Calculated properties

fcc gold, at 5 GPa; RPBE; cell volume per atom 18.1 Å3/atom [lab value: Au (Fm-3m) at ambient pressure: volume 16.88 Å³/atom (293 K, diffraction)]
CaZr4O8 [R-3m]; PBE (remark: doubtful: it includes the strain energy of another functional's geometry); ΔHf -3.05 eV per atom